First-principles data

When monoclinic LaY3O6 (Cm, No. 8) is calculated with HSE06@PBE, the theoretical E_g is 5.89 eV. We ran PBE+D2 on TiSiC2 (P3m1) (+1.5% biaxial strain in the (0001) plane) and found that its theoretical E_g^dir is 1.094 eV. We ran PBE on orthorhombic Pr5Fe2In4 (Pbam, No. 55) and found that its formation energy from the elements is -0.26 eV per atom. We ran r2SCAN on A15 Nb3Pt (Pm-3n) (+3% biaxial strain in the (111) plane, other dimensions held) and found that its electronic density of states near the Fermi level (within about 0.2 eV) is 1.241 states/eV per atom, its E(ε) − E(0) is 41.66 meV/atom and its direction-averaged in-plane stress σ_ip (positive for tension) is 12.44 GPa. We ran TPSS on monoclinic Ga2AlAs3 (Cm, No. 8) (remark: doubtful: it includes the strain energy of another functional's geometry) and found that its formation energy from the elements is -0.38 eV per atom. When monoclinic Pb4SnS2Te3 (C2/m, No. 12) (under biaxial strain of +1% in the (001) plane, other dimensions fixed) is calculated with LDA, the E(ε) − E(0) is 2.538 meV/atom and the direction-averaged in-plane stress σ_ip (positive for tension) is 1.324 GPa. When tetragonal RuWO5 (I4mm, No. 107) (under 3 GPa) is calculated with PET-OMat-S (machine-learned potential), the average volume per atom is 17.0 Å3/atom. We ran PW91 on 2H-SiGe (remark: doubtful: it includes the strain energy of another functional's geometry) and found that its formation energy from the elements is 0.04 eV per atom. When trigonal Mn2Sb2O5 (P-3m1, No. 164) is calculated with rev-vdW-DF2 (remark: doubtful), the electronic density of states near the Fermi level (within about 0.2 eV) is 0.120 states/eV per atom and the spin polarization near E_F is 67.94 %. We ran RPBE+D3 on trigonal Te and found that its elastic modulus C44 is 31.85 GPa, its Hill-averaged Poisson ratio is 0.205, its longitudinal wave velocity of the polycrystalline aggregate is 2.684 km s⁻¹, its polycrystalline shear wave velocity is 1.636 km s⁻¹ and its Debye temperature from elastic constants is 166.3 K. In experiments on it, the C44 is 31.2 GPa (trigonal, single crystal), the Poisson's ratio is 0.33 (hexagonal), the longitudinal speed of sound is 2.61 km/s, the transverse speed of sound is 1.41 km/s (polycrystal, 98% dense, ultrasonic pulse-echo) and the Debye temperature is 153 K (trigonal). When rhombohedral Ge3Si7 (R3m, No. 160) (biaxially strained by +1.5% in the (0001) plane) is calculated with PBE, the theoretical E_g^dir is 0.734 eV. When orthorhombic AuMn2VO4 (Pmmm, No. 47) is calculated with r2SCAN, the net spin moment is 1.45 μB/atom. When Mo2SeTe3 (P3m1) (+2% uniaxial strain along [0001]) is calculated with rVV10, the average transverse strain is -0.159 %. We ran PBEsol on tetragonal Lu2LaAlO6 (I4/m, No. 87) and found that its formation energy from the elements is -2.91 eV per atom. We ran TPSS on rhombohedral SrAl2HfO6 (R32, No. 155) (remark: doubtful) and found that its harmonic mean of the directional hole effective masses is 1.918 m0. We ran PBEsol on orthorhombic GeSi3 (Pmm2, No. 25) and found that its average volume per atom is 20.8 Å3/atom. We ran SCAN on trigonal Ga3Te2S (P-3m1, No. 164) (17% unlike-species pairs, P3m1 ordering) (remark: doubtful: it includes the strain energy of another functional's geometry) and found that its E − E(P-3m1 order, 33% unlike pairs) is -12.93 meV/atom. When monoclinic Ge4SSe2Te (Pm, No. 6) is calculated with HSE06@PBE, the theoretical E_g^dir is 1.210 eV. When tetragonal Mg2YPO2 (I4/mmm, No. 139) is calculated with LDA (remark: doubtful: it includes the strain energy of another functional's geometry), the formation energy from the elements is -2.29 eV per atom. When cubic CsBaI3 (Pm-3m, No. 221) is calculated with PBE, the theoretical E_g^dir is 3.712 eV. We ran PBE+D3(BJ) on trigonal Sn3S5Se (P3m1, No. 156) and found that its formation energy from the elements is -0.52 eV per atom. When bunsenite (NiO) is calculated with MACE-MPA-0 (machine-learned potential), the average volume per atom is 9.6 Å3/atom. Experimentally, NiO (Fm-3m) has a volume of 9.11 Å³/atom (diffraction). When monoclinic CuCd2GaS4 (Cm, No. 8) is calculated with MACE-MPA-0 (machine-learned potential), the average volume per atom is 23.5 Å3/atom. We ran LDA on VHf2TaO8 (P2/m) and found that its largest local magnetic moment (spin contribution) is 1.708 μ_B. When rhombohedral Co3Fe (R-3m, No. 166) is calculated with EAM (force field), the average volume per atom is 11.2 Å3/atom. When tetragonal TiYAl2O6 (I-42m, No. 121) is calculated with PBEsol, the formation energy from the elements is -3.07 eV per atom. When cubic CsSnCl3 (Pm-3m, No. 221) is calculated with PBEsol, the harmonic mean of the directional hole effective masses is 0.064 m0, the Hill shear modulus is 10.48 GPa, the E_Hill is 27.74 GPa, the elastic modulus C11 is 59.39 GPa and the elastic modulus C12 is 9.53 GPa. When tetragonal Hf2TiC3 (I4/mmm, No. 139) is calculated with LDA, the theoretical E_g is 0.00 eV. When tetragonal LuSc4N5 (I4/m, No. 87) is calculated with PET-OMat-S (machine-learned potential), the bulk modulus is 188 GPa. When cubic Na3In (Fm-3m, No. 225) is calculated with PET-OMat-S (machine-learned potential), the lowest optical phonon frequency at Γ (imaginary shown as negative) is 79.21 cm^-1. When trigonal Zn3S2Se (P3m1, No. 156) (biaxially strained by +1.5% in the (0001) plane) is calculated with optB88-vdW, the average volume per atom is 22.0 Å3/atom. When Mo4Se4TeS3 (Cm) (+2% uniaxial strain along [100]) is calculated with PBE+D3(BJ), the harmonic mean of the directional hole effective masses is 1.093 m0, the E(ε) − E(0) is 1.293 meV/atom and the uniaxial tensile stress (negative in compression) is 0.984 GPa.